Mg4MnNi7 [P2/m], far pair by LDA => D(E) averaged from about 0.4 eV below to about 0.4 eV above EF 0.844 states/eV per atom, maximum local spin moment 2.794 μB
Pd2PtSn2 [Cmc21], (100) surface, 6.5 Å film by r2SCAN+D3(BJ)-ATM => E_surf 1.36 J/m2
tin titanium oxide (Sn2TiO4) [P4_2/mbc, tetragonal], substitutional germanium impurity at the titanium site (GeTi), 1/4 substitution by r2SCAN+rVV10 => energy of substitution 4.79 eV
Pt-Ag-Cu compound PtAg2Cu3 [Pmmm, orthorhombic], substitutional cadmium impurity at the silver site (CdAg), 1/12 substitution by WC => D(E) averaged from about 0.4 eV below to about 0.4 eV above EF 0.338 states/eV per atom
TiPdAl [P63/mmc], (10-10) surface, 3.8 Å film by r2SCAN+SOC => work function φ 4.54 eV
gadolinium oxytelluride [I4/mmm, tetragonal], (101) slab, thickness t = 3.7 Å by r²SCAN => conduction band minimum below the vacuum level 1.48 eV
La-Pd-Au-Sn compound LaPdAuSn2 [P4/nmm, tetragonal] by PET-MAD-S 1.6 (machine-learned potential) => cell volume per atom 23.4 Å^3/atom
Zr2Co2Al [Immm], (010) surface, 10.4 Å film by HISS => work function φ 3.76 eV
zinc metasilicate [Ibam, orthorhombic], substitutional cobalt impurity at the silicon site (CoSi), 1/8 substitution by AM05 => net spin magnetic moment per cell 5 μB, maximum local spin moment 3.022 μB
zirconium platinum germanide (Zr2PtGe) [P2_1/m, monoclinic], (010) slab, thickness t = 5.9 Å by r2SCAN+SOC => D(E) averaged from about 0.2 eV below to about 0.2 eV above EF 0.807 states/eV per atom
gadolinium niobate [C2/c, monoclinic], substitutional hydrogen impurity at the oxygen site (HO) (4-fold site), dopant: H, 12.5% by r²SCAN => computed largest gap near EF 3.013 eV, computed HOMO-LUMO gap 0.613 eV [expt.: undoped GdNbO4 (monoclinic fergusonite, C2/c): band gap 4.93 eV (powder, UV-vis diffuse reflectance)]
Au-Sn compound Au2Sn3 [P6_3/mmc, hexagonal], neutral gold vacancy (VAu), cell size N_atoms = 40 by LAK => D(E) averaged from about 0.4 eV below to about 0.4 eV above EF 0.381 states/eV per atom
trichromium silicide [Pm-3n, cubic] by HISS => D(E) averaged from about 0.4 eV below to about 0.4 eV above EF 0.443 states/eV per atom
Sr4SbTe3 [Pm-3m, cubic], substitutional bismuth impurity at the antimony site (BiSb), 1/4 substitution by BEEF-vdW => D(E) averaged from about 0.4 eV below to about 0.4 eV above EF 0.557 states/eV per atom
Ca-Pt-Pd-Sn compound Ca2PtPdSn4 [Amm2, orthorhombic], neutral platinum vacancy (VPt), 32-atom simulation cell, with respect to the elemental phases by revTPSS (remark: doubtful: it includes the strain energy of another functional's geometry) => formation enthalpy 2.01 eV
K2HgSiTe4 [I-42m, tetragonal], substitutional gold impurity at the mercury site (AuHg), 1/4 substitution by r²SCAN => lattice constant a 8.577 Å, cell parameter along the c axis 7.281 Å, average distance from the impurity site to the 4 nearest atoms 2.793 Å, relative change in volume per atom -0.801 %
magnesium cobalt oxide (MgCo2O3) [Immm, orthorhombic] by BEEF-vdW (remark: not the ground state) => D(E) averaged from about 0.4 eV below to about 0.4 eV above EF 0.910 states/eV per atom, maximum local spin moment 2.577 μB
Mg-Fe-Rh-Pt compound MgFeRhPt [F-43m, cubic] by PBEsol => lattice constant a 6.073 Å
Pt-Cu compound PtCu4, (001) film, thickness ≈ 7 Å, Co substituted for the outermost Cu by HSE06 => work function φ 4.50 eV
gold cobalt sulfide (AuCoS2) [R-3m, rhombohedral], (10-10) slab, thickness t = 3.8 Å by HSE06 (remark: doubtful) => work function φ 5.49 eV
Mo-Fe-Rh compound MoFeRh14 [P4/mmm, tetragonal], substitutional palladium impurity at the rhodium site (PdRh) (site 2 of 5), 1/28 substitution by PBEsol => energy of substitution -0.05 eV
Ti-Ir compound TiIr2 [Fd-3m, cubic] by vdW-DF2 => D(E) averaged from about 0.4 eV below to about 0.4 eV above EF 1.280 states/eV per atom
InGaAsSb [Cm, monoclinic] by r²SCAN => lattice constant a 14.38 Å, cell parameter along the b axis 4.328 Å, cell parameter along the c axis 7.493 Å, ρ_calc 5.514 g cm⁻³, average nearest-neighbor distance ⟨dNN⟩ 2.565 Å, conventional unit cell angle β 100.1 °
lanthanum gold germanide (LaAuGe) [P6_3/mmc, hexagonal] by r²SCAN => cell volume per atom 24.0 Å^3/atom [expt.: LaAuGe (P63mc): volume 23.45 Å³/atom (diffraction)]